Calculated properties

Compound	Symmetry	Case	measured	Theory	Remark	Result
Mg2Fe3Ga	P63/mmc	double counting: fixed, bands: r2scan, kelvin: 600	-	r²SCAN+DMFT at 600 K with a fixed double counting	-	magnetic-ion character at the poorer band edge in DMFT, set to 0 if gapless or if a wide band determines the gap 0.00 %
Li2SiSe3	Cmc21	-	-	r²SCAN	-	bulk modulus K 32 GPa
Sc5PS4	Immm	-	-	the RPA on the bulk modulus (on r²SCAN's orbitals)	-	bulk modulus in the random-phase approximation 105 GPa
Sc4Te3Se	Cmmm	-	-	r²SCAN	-	V/N 24.3 Å3/atom
MgHgSi2P4	I-4	-	-	r²SCAN	-	formation energy from the elements -0.33 eV atom⁻¹
RbCu4S3	P4/mmm	-	density = 4.975 g/cm³ (tetragonal, X-ray density)	r²SCAN	-	D_calc 5.04 g/cm³; E_compound − E_competing phases 10 meV/atom; energy of cohesion 3.67 eV atom⁻¹; N(EF) 0.46 per eV per atom
BaGe7P12	R-3	(3-1-21) slab	-	r²SCAN	perhaps lowered by a distortion	γ_surf 0.03 J/m^2
SrBiFeTiO6	R3	-	-	r²SCAN+U	-	shear elastic modulus 66 GPa; modulus of elasticity in tension 167 GPa
MnPd5	P-62m	-	-	r²SCAN	-	r2SCAN saturation magnetization μ_0M_s 0.72 T; self-consistent r2SCAN anisotropy field 4.51 T; self-consistent r2SCAN energy-product limit 102 kJ/m³; magnetic hardness parameter κ (self-consistent r2SCAN) 1.77
VRuSb	P63/mmc	ISPIN = 1	-	r²SCAN	-	formation energy from the elements -0.01 eV atom⁻¹
wurtzite indium monophosphide	-	-	InP (F-43m): volume = 25.03 Å³/atom (diffraction)	r²SCAN	-	V/N 25.8 Å3/atom
ZrRuZn4	Cmcm	(112) slab	-	r²SCAN	-	γ_surf 1.02 J/m^2
body-centered tetragonal niobium(IV) oxide	I41/a	-	volume = 11.71 Å³/atom (diffraction)	r²SCAN	-	V/N 11.8 Å3/atom
titanium(IV) oxide (TiO2)	P-31m	-	TiO2 (phase not stated): density = 4.28 g/cm³ (300 K)	r²SCAN+U	-	D_calc 4.32 g/cm³; E_compound − E_competing phases 86 meV/atom
Ta4NbGeB2	I4/mcm	-	-	r²SCAN	-	bulk modulus K 245 GPa
K2Al2O(OH)6	Aea2	-	-	HSE	-	calculated Eg (direct) 6.40 eV